Simulation summary

[HISS] O8Sr3TaV in R3m, constrained to the Sr3VAsO8 lattice: theoretical band gap E_g = 6.40 eV
[HSE06 hybrid DFT] AlCu2Sn3 in Fmm2: theoretical band gap E_g = 0.00 eV
[HSEsol] PbPt2SiZr2 in R3m: theoretical band gap E_g = 1.22 eV
[optB86b-vdW] CaMg3N6P2 in P1: theoretical band gap E_g = 3.53 eV
[DFT-LDA] ordered In0.25Ga0.75P0.5Sb0.5 in R3m, shear strain of +1.5% between the [11-20] and [1-100] directions: theoretical band gap E_g = 0.00 eV
[r2SCAN+rVV10] HfTi2N2 in Immm: theoretical band gap E_g = 0.00 eV
[HSE06 hybrid DFT] Br2CsIn in R-3m: theoretical band gap E_g = 3.42 eV
[HSE06 hybrid DFT] ordered Mg0.2Zn0.8S in R3m: theoretical band gap E_g = 3.45 eV
[r2SCAN+rVV10] TlCl (thallium(I) chloride) in Cmcm: theoretical band gap E_g = 2.57 eV; vs expt.: TlCl (Pm-3m): band gap 3.2 eV (single crystal, luminescence excitation spectra)
[rev-vdW-DF2] Bi2S2BrI in Pmm2: theoretical band gap E_g = 1.18 eV
[HSE03] BaSi2SnZn in I-4m2: theoretical band gap E_g = 0.00 eV
[HSE06 hybrid DFT] tetragonal bismuth oxide bromide (remark: doubtful: it relaxed to a cell whose proportions differ from the given one's by over 8%): theoretical band gap E_g = 3.28 eV; vs expt.: band gap 2.7 eV
[rSCAN] B1 calcium telluride, biaxially strained by +4.5% in the (110) plane: theoretical band gap E_g = 1.82 eV; vs expt.: unstrained CaTe (Fm-3m): optical gap 4.1 eV
[TPSSh] CuV2O6 (copper metavanadate) in P-1: theoretical band gap E_g = 2.20 eV
[B3LYP] MgZnSeS in P1: theoretical band gap E_g = 3.28 eV
[DD-r2SCANH] ordered Sc0.5In0.5N in Pmmn, [001] axis strained uniaxially by -3%: theoretical band gap E_g = 2.95 eV